compound  space group  system  observed  functional  remark  result
FeCo2Pt  P2/m  -  -  optB86b-vdW  -  N(E) within ~0.2 eV of EF 0.945 states/eV per atom; average electron speed at the Fermi level 2.903 10⁵ m/s; spin polarisation in the vicinity of the Fermi level -61.04 %; maximum spin magnetic moment on a single atom 2.677 μB
LiCuIBr  R3m  -  -  GGA-PBE  doubtful  direction-averaged hole mass mh (harmonic mean) 0.906 m₀
In2GaAlO6  R3  +1.5% [11-20] uniaxial strain  -  GGA-PBEsol  -  strain energy 1.819 meV per atom; uniaxial tensile stress (negative in compression) 3.850 GPa
ZrVN2  R-3m  -  -  GGA-PBEsol  -  formation energy per atom -1.52 eV per atom
Pb2AlNbO6  P4/mmm  -  -  LDA  -  unit-cell parameter a 3.915 Å; length of lattice vector c 7.736 Å; mass density 8.828 g/cm³; average nearest-neighbor distance 2.065 Å; shortest Al nearest-neighbour distance 1.900 Å; largest Al–ligand distance in the first coordination shell 1.957 Å
Hf2Zr3MoN6  Cm  (100)-plane biaxial strain: -1.5%  -  GGA-PBEsol  -  theoretical bandgap energy 0.00 eV
BaSrZr2O6  Imm2  at 8 GPa  -  r²SCAN  -  largest Sr–ligand distance in the first coordination shell 2.617 Å; relative volume change -4.465 %
MgGeN2  P3m1  -  MgGeN2 (Pna21): band gap 4.28 eV (film, optical transmittance)  HSE06  -  theoretical lowest direct band-gap energy E_dir 1.236 eV
HgSTe4  Pmmn  -  -  r²SCAN  -  mass density 6.223 g/cm³; average nearest-neighbor distance 2.747 Å; unit-cell parameter a 6.104 Å; unit-cell edge length b 8.666 Å; length of lattice vector c 7.496 Å; average Te-site bond length (first coordination sphere) 2.743 Å
β-CrPO4  Cmcm  +3% biaxial strain in the (001) plane, other dimensions held  -  r²SCAN  not the ground state  effective mass of electrons 1.41 m₀
HgZnS2  P3m1  -  -  GGA-PBEsol  -  direction-averaged hole mass mh (harmonic mean) 0.172 m₀; Hill-averaged shear modulus GH 22.32 GPa; VRH Young's modulus 60.22 GPa; C11 91.07 GPa; C12 50.78 GPa
TiNbN2  Pmm2  -  -  MACE-MPA-0 (machine-learned potential)  -  cell volume per atom 10.4 Å3/atom
MgZnO2  P4/mmm  (100)-plane biaxial strain: -0.75%  -  GGA-PBE  -  cell volume per atom 9.8 Å3/atom
rhombohedral BiFeO3  R3c  at 5 GPa  -  SevenNet-l3i5 (machine-learned potential)  -  softest optical mode frequency at q = 0 (negative if unstable) 100.8 cm^-1
Sc2CuZnSi4  P-4m2  -  -  GGA-PBEsol  -  mass density 4.534 g/cm³; average nearest-neighbor distance 2.577 Å; unit-cell parameter a 3.727 Å; length of lattice vector c 8.730 Å; average distance from the Sc site to its 12 nearest neighbors 2.818 Å
bcc Fe  -  -  bulk modulus 165 GPa  GGA-PBE  -  B0 193 GPa
CaRuO2S  P4/mmm  -  -  GGA-PBE  -  unit-cell parameter a 3.874 Å; length of lattice vector c 5.032 Å; mass density 4.513 g/cm³; average nearest-neighbor distance 2.213 Å
Li3Ga  Fm-3m  -0.5% [111] uniaxial strain  -  GGA-PBE  -  theoretical bandgap energy 0.00 eV
CoCu2  Fm-3m  -  -  EAM (force field)  without LO-TO splitting  maximum zone-center phonon frequency (no LO-TO splitting) 253 cm^-1
MoRu2Al  Fm-3m  -  -  GGA-PBEsol  -  cell volume per atom 13.9 Å3/atom
LuPO4  P21/c  -  LuPO4 (I41/amd): density 6.53 g/cm³  GGA-PBEsol  -  mass density 6.850 g/cm³; average nearest-neighbor distance 1.666 Å; unit-cell parameter a 6.249 Å; unit-cell edge length b 6.689 Å; length of lattice vector c 7.790 Å; cell angle beta (conventional cell) 126.5 deg
wurtzite BP  P6_3mc  -3% [11-20] uniaxial strain  unstrained BP (F-43m): volume 11.77 Å³/atom (diffraction)  GFN1-xTB (tight binding)  -  cell volume per atom 11.7 Å3/atom
LaCoP4  Pbam  -  -  GGA-PBE  -  unit-cell parameter a 9.289 Å; unit-cell edge length b 12.98 Å; length of lattice vector c 3.582 Å
TaCr4CN4  P3m1  -  -  MACE-MPA-0 (machine-learned potential)  -  C44 100.0 GPa; Poisson's ratio νH in the Hill approximation 0.300; polycrystalline longitudinal sound velocity 6.966 km/s; vt (polycrystal) 3.721 km/s; θD from the mean sound velocity 600.1 K
NbSSe  -  sheet, +3% biaxial strain in its plane  -  LDA  -  N(E) within ~0.2 eV of EF 0.975 states/eV per atom
BaBiO3  Pm-3m  -  -  GGA-PBEsol  -  N(E) within ~0.2 eV of EF 0.160 states/eV per atom
YGaAlN3  Cm  +3% [100] uniaxial strain  -  GGA-PBE  -  softest optical mode frequency at q = 0 (negative if unstable) 132.7 cm^-1; direction-averaged optical dielectric constant 5.884; directionally averaged long-wavelength refractive index 2.426
Cu2GeO4  I-42m  -  -  GGA-PBEsol  -  N(E) within ~0.2 eV of EF 0.409 states/eV per atom
LaC2  I4/mmm  same cell size and shape as YC2  -  r²SCAN  -  softest optical mode frequency at q = 0 (negative if unstable) 370.2 cm^-1
ScNbO4  Cmmm  -2.4% biaxial strain in the (010) plane  -  GGA-PBEsol  -  direction-averaged hole mass mh (harmonic mean) 2.284 m₀
CuInIr4O8  F-43m  -1.2% uniaxial strain along [110]  -  GGA-PBE  -  cell volume per atom 12.6 Å3/atom
Pb2SiGe3  P3m1  -  -  GGA-PBE  -  N(E) within ~0.2 eV of EF 0.145 states/eV per atom